Calculated properties

Formula, Symmetry, Functional, Result, experimental value
Hf-Bi compound Hf2Bi, C2/m, r2SCAN+rVV10, mass per unit volume 13.52 g/cm^3; E_hull (compound itself excluded from the hull) -28 meV atom⁻¹; cohesion energy 5.55 eV atom⁻¹; DOS at the Fermi level 0.39 per eV per atom, -
yttrium copper molybdenum oxide Y24Cu7MoO48, P1, r2SCAN+U, mass per unit volume 5.51 g/cm^3; E_hull (compound itself excluded from the hull) 82 meV atom⁻¹, -
enargite-type Cu3PSe4, -, HSE06, calculated E_g (direct) 1.07 eV; calculated SOC-corrected band gap 1.01 eV, "band gap = 1.4 eV (powder, 295 K, diffuse reflectance), band gap = 1.35 eV (optical band gap)"
Sr-Sn compound Sr2Sn, Pnma, r2SCAN+rVV10, mass per unit volume 4.33 g/cm^3; E_hull (compound itself excluded from the hull) -68 meV atom⁻¹; cohesion energy 3.22 eV atom⁻¹, "density = 4.29 g/cm³ (NiSiTi type, X-ray diffraction)"